- Si7C in P-1, triclinic: r²SCAN+rVV10 density of states N(E) averaged over approximately E_F ± 0.4 eV 0.065 states/eV per atom
- ordered Si0.5Ge0.5 in C2/m, monoclinic: SevenNet-l3i5 (machine-learned potential) mean atomic volume 22.0 Å3/atom
- intermetallic ThCoSn in P-62m, hexagonal: PBEsol density of states N(E) averaged over approximately E_F ± 0.4 eV 0.532 states/eV per atom
- hexagonal Li3P, Ge on the P site (Ge(P)), 12.5% Ge doping, +2% biaxial strain in the (0001) plane: LDA (remark: doubtful) total spin moment m_s of the cell 0.067 μ_B, maximum site-projected spin moment 0.008 μ_B
- GaAl2As3 in Immm, (001) surface, 16.8 Å film: LDA E_surf 0.95 J/m^2
- ordered Sn0.375Ge0.625 in Pm, monoclinic, Sb on the Sn site (Sb(Sn)) (site 6 of 6), dopant: Sb, 16.7%: r2SCAN cell parameter a 6.003 Å, length of lattice vector b 4.309 Å, c lattice constant 17.14 Å, ⟨d⟩ from the doped site to its 4 NNs 2.732 Å, relative change in mean atomic volume 1.553 %
- ordered Sn0.5Si0.5O2 in Cmmm, orthorhombic, neutral O self-interstitial (O(i)), 24 atoms/cell: r2SCAN displacement d_max of the most displaced host atom 0.705 Å
- wolframite-type ScNbO4 in P2/c, (001) surface, 10.1 Å film: PBEsol E_surf 1.31 J/m^2
- intermetallic NbW4(0001) slab in R-3m, rhombohedral, 4.6 Å slab: PBE work function Φ 3.92 eV
- CrFe2Al in Fm-3m: PBEsol cell parameter a 5.597 Å [experiment: a = 5.791 Å (295 K, powder X-ray diffraction)]
- intermetallic Co3Ir in Imm2, orthorhombic: PBE net spin moment 1.31 Bohr magnetons per atom
- TiTaN2 in P-3m1: PBE E_form -1.17 eV per atom
- GaBP2 in R3m, (11-20) surface, 5.2 Å film: MACE-MPA-0 (machine-learned potential) E_surf 0.51 J/m^2
- ordered W0.5Mo0.5S0.5Te1.5 in P3m1, trigonal, neutral Mo vacancy (V(Mo)), 24-site supercell, all Δμ = 0 relative to the elemental phases: PBE (remark: doubtful: it includes the strain energy of another functional's geometry) defect formation enthalpy ΔH_f 2.54 eV
- HfTiSi2 in Cm: PBEsol density of states N(E) averaged over approximately E_F ± 0.4 eV 0.348 states/eV per atom
- Nb2WMoSe8 in Pmm2, neutral Se vacancy (next to 2 Mo and 1 Nb), 24-atom cell: r²SCAN+D3(BJ) mean outward displacement of first-shell atoms from the defect site -0.136 Å
- aluminum phosphide AlP, slab model of the (110) surface, slab thickness of about 12 Å: r2SCAN IP 6.02 eV
- InAl2NP2(11-20) slab in P3m1, trigonal, 7.5 Å slab: HSEsol calculated bandgap 1.86 eV
- manganese cobalt nitride Mn2Co2N in Cmmm, orthorhombic: PBE density of states N(E) averaged over approximately E_F ± 0.4 eV 0.759 states/eV per atom, spin polarization near E_F 16.83 %, maximum site-projected spin moment 2.453 μ_B
- Rb3AuO2 in R-3c, Cd substituting for Au, 1 in 4: PBE cell parameter a 8.476 Å, c lattice constant 15.78 Å, ⟨d⟩ from the doped site to its 2 NNs 2.104 Å, relative change in mean atomic volume 3.671 %
- intermetallic IrAl2 in P4/mmm, tetragonal, Sn on the Al site (Sn(Al)), 1 out of 16: rev-vdW-DF2 density of states N(E) averaged over approximately E_F ± 0.4 eV 0.328 states/eV per atom
- TiAl3-type Pd3In in I4/mmm, (100) surface, 4.1 Å film: PBE work function Φ 4.68 eV
- ordered Si0.125Ge0.875 in P-42m, tetragonal, neutral Ge vacancy (V(Ge)) (site 1 of 3), biaxially strained by -1.5% in the (001) plane, cell of 32 atoms: PBEsol calculated energy gap between occupied and unoccupied states 0.000 eV
- alpha-cristobalite SiO2(001) slab, 8.8 Å slab: PBE+D3 EA 4.40 eV [experiment: SiO2 (amorphous): electron affinity 0.9 eV (298 K)]